Computed values

## ordered YIn0.5Ga0.5Se3 in P-6m2, 4 GPa
GGA-PBEsol results
lattice constant a: 4.333 angstrom
lattice parameter c: 15.63 angstrom
volumetric mass density: 5.461 g/cm³
mean NN distance: 2.596 angstrom
smallest first-neighbour distance of gallium: 2.483 angstrom
maximum distance from Ga to its first-shell neighbors: 2.502 angstrom

## Sr3Ti2HfO9 in P4/mmm
GGA-PBE results
lattice constant a: 4.025 angstrom
lattice parameter c: 11.98 angstrom
volumetric mass density: 5.828 g/cm³
mean NN distance: 2.143 angstrom
smallest first-neighbour distance of oxygen: 1.936 angstrom
maximum distance from O to its first-shell neighbors: 2.099 angstrom

## MnCoFe2 in C2/m
GGA-PBEsol results
remark: doubtful
lattice constant a: 8.123 angstrom
lattice parameter b: 2.430 angstrom
lattice parameter c: 4.236 angstrom
volumetric mass density: 9.092 g/cm³
mean NN distance: 2.430 angstrom
cell angle beta (conventional cell): 99.76 degrees

## CdMnSeTe in R3m
GGA-PBEsol results
remark: not the ground state
lattice constant a: 4.362 angstrom
lattice parameter c: 21.13 angstrom
volumetric mass density: 5.351 g/cm³
mean NN distance: 2.622 angstrom
smallest first-neighbour distance of selenium: 2.579 angstrom
maximum distance from Se to its first-shell neighbors: 2.633 angstrom

## layered Li2MnO3 in C2/m, -0.75% uniaxial deformation along [100]
GGA-PBEsol results
remark: not the ground state
lattice constant a: 4.857 angstrom
lattice parameter b: 8.480 angstrom
lattice parameter c: 4.978 angstrom
volumetric mass density: 4.006 g/cm³
mean NN distance: 1.934 angstrom
smallest first-neighbour distance of oxygen: 1.890 angstrom
observed: Li2MnO3 (C2/m): a = 4.917, b = 8.507, c = 5.012 Å (6 K, neutron powder diffraction, on the paper's own axes); unstrained Li2MnO3 (monoclinic, C2/m): density 3.9 g/cm³

## ordered Si0.5Ge0.5 in Imm2, -1.5% isotropic strain within the (100) plane
GGA-PBEsol results
lattice constant a: 3.970 angstrom
lattice parameter b: 11.60 angstrom
lattice parameter c: 5.465 angstrom
volumetric mass density: 3.987 g/cm³
mean NN distance: 2.356 angstrom
smallest first-neighbour distance of germanium: 2.381 angstrom

## strontium gallium tantalate in I4/m
GGA-PBEsol results
lattice constant a: 5.549 angstrom
lattice parameter c: 7.935 angstrom
volumetric mass density: 7.093 g/cm³
mean NN distance: 2.106 angstrom
smallest first-neighbour distance of oxygen: 1.979 angstrom
maximum distance from O to its first-shell neighbors: 1.986 angstrom
observed: a = 5.577 Å (X-ray powder diffraction)

## Mn3BN3 in P4/mmm
GGA-PBEsol results
lattice constant a: 2.921 angstrom
lattice parameter c: 6.835 angstrom
volumetric mass density: 6.197 g/cm³
mean NN distance: 1.761 angstrom